NbRuTa₂ [No. 225] by SevenNet-0 (machine-learned potential) => volume 16.9 Å³ per atom
CoScZnZr [No. 99] by PET-OMat-S (machine-learned potential) => shear modulus (Hill average) 35.87 GPa, Young's modulus (Hill average) 95.80 GPa, elastic constant C11 134.5 GPa, elastic constant C12 70.61 GPa, elastic constant C13 82.31 GPa, elastic constant C33 134.6 GPa
Hf₂Se₂Te₄Zr [No. 156], uniaxially strained by -0.8% along [11-20] by r2SCAN+D3(BJ) => mean transverse strain 0.154 %
Al₄HfPt₅ [No. 123] by GGA-PBEsol => formation energy -0.97 eV per atom
rhombohedral BaO₃Ti [No. 160] by HISS => volume 12.7 Å³ per atom [measured: volume 12.84 Å³/atom (diffraction)]
MnPd₅ [No. 65] by mBEEF => density of states within about 0.2 eV of the Fermi level 0.678 states/eV per atom, spin polarisation near the Fermi level -22.10 %, largest spin moment on one atom 4.206 μB
Ir3InAl2 [P4/mmm] by HSE => density of states within about 0.2 eV of the Fermi level 0.204 states/eV per atom
Ti₄Zn [No. 139], +2.4% biaxial (100) strain at constant perpendicular cell length by MACE-MPA-0 (machine-learned potential) => energy relative to the unstrained cell 15.39 meV/atom, mean in-plane stress, positive in tension 5.844 GPa
Ba₂Pt₂Zn [No. 166] by HSE => lowest optical phonon at the zone centre (negative if imaginary) 47.17 cm⁻¹
GaIn₅Se₆ [No. 8] by HSE06+D3(BJ) => hole mass (harmonic mean over directions) 0.524 m_e, energy of mixing from GaSe and InSe in the C2/m structure 4.930 meV/atom
HIOPb [No. 12] by r2SCAN+rVV10 => volume 21.4 Å³ per atom [measured: HIOPb (Pnma): volume 21.56 Å³/atom (diffraction)]
InAlPAs [R3m], -1% biaxial strain in the (0001) plane by DSH => calculated smallest direct gap 2.170 eV